First-principles data

Experimentally, PbCO3 (Pnma) at ambient pressure has a band gap of 4.4 eV. rev-vdW-DF2 predicts that PbCO$_3$ (space group Pmmn, orthorhombic) (at 2 GPa) has a calculated direct gap E$_g$,dir of 3.669 eV.

hybrid DFT (HSE06) gives RbSeO4 (space group P-1) a calculated direct gap E$_g$,dir of 5.441 eV.

hybrid DFT (HSE06) predicts that VGaO$_4$ (space group P2/c, monoclinic) (on the lattice of GaTaO4) has a calculated direct gap E$_g$,dir of 2.720 eV and a median photon energy of the optical transitions of 5.709 eV.

Experimentally, unstrained MgSiP2 (chalcopyrite, I-42d) has a band gap of 2.34 eV (UV-vis-NIR transmittance). hybrid DFT (HSE06) gives chalcopyrite MgSiP$_2$ (space group I$\bar{4}$2d, tetragonal) (-4.5% uniaxial strain along [110]) a calculated direct gap E$_g$,dir of 2.115 eV, a hole eff. mass (directional harmonic avg.) of 0.439 m₀, an E(ε) − E(0) of 12.46 meV atom⁻¹ and a longitudinal stress in uniaxial tension (+) or compression (−) of -4.303 GPa.

B1WC gives NbHfSrLiO$_6$ (space group F$\bar{4}$3m, cubic) a calculated direct gap E$_g$,dir of 3.904 eV.

hybrid DFT (HSE06) gives AlNaGeSe$_4$ (space group I$\bar{4}$, tetragonal) a calculated direct gap E$_g$,dir of 3.147 eV and a hole eff. mass (directional harmonic avg.) of 1.389 m₀.

DFT-LDA predicts that Al$_2$CdTe$_4$ (space group P$\bar{4}$2m, tetragonal) (on the lattice of ZnAl2Te4) has a calculated direct gap E$_g$,dir of 1.279 eV.

hybrid DFT (HSE06) gives Ge3Si3N8 (space group R3) (-1.5% uniaxial strain along [0001]) a calculated direct gap E$_g$,dir of 4.901 eV, an E(ε) − E(0) of 3.629 meV atom⁻¹ and a longitudinal stress in uniaxial tension (+) or compression (−) of -7.228 GPa.

hybrid DFT (HSE06) gives Ga$_2$PdF$_8$ (space group C2/m, monoclinic) (at 2 GPa) a calculated direct gap E$_g$,dir of 2.839 eV.

WC gives Cd2SeTe (space group P3m1) (remark: doubtful: the gap is so narrow that the bands may be crossed or inverted) a calculated direct gap E$_g$,dir of 0.089 eV.

HSE06+D3 gives ordered Hf$_{0.75}$Zr$_{0.25}$S$_2$ (space group R$\bar{3}$m, rhombohedral) a calculated direct gap E$_g$,dir of 1.803 eV and a hole eff. mass (directional harmonic avg.) of 0.374 m₀.

HISS predicts that AuScTe$_2$ (space group R$\bar{3}$m, rhombohedral) (remark: doubtful) has a calculated direct gap E$_g$,dir of 1.458 eV.

HSE06+D3 gives ordered BBr$_{1.5}$I$_{1.5}$ (space group Pm, monoclinic) a calculated direct gap E$_g$,dir of 4.285 eV.

DD-r2SCANH predicts that C10H6Cl2N2S2 (space group P-1) (at 2 GPa) has a calculated direct gap E$_g$,dir of 4.127 eV.

Experiment gives Sc2O3 (cubic, Ia-3) a band gap of 6.0 eV. DFT-LDA predicts that Gd2S3-type Sc$_2$O$_3$ (space group Pnma, orthorhombic) has a calculated direct gap E$_g$,dir of 2.344 eV.

hybrid DFT (HSE06) predicts that BiK$_3$As$_6$Se$_{12}$ (space group P$\bar{3}$, trigonal) (-1% uniaxial strain along [1-100]) has a calculated direct gap E$_g$,dir of 2.192 eV.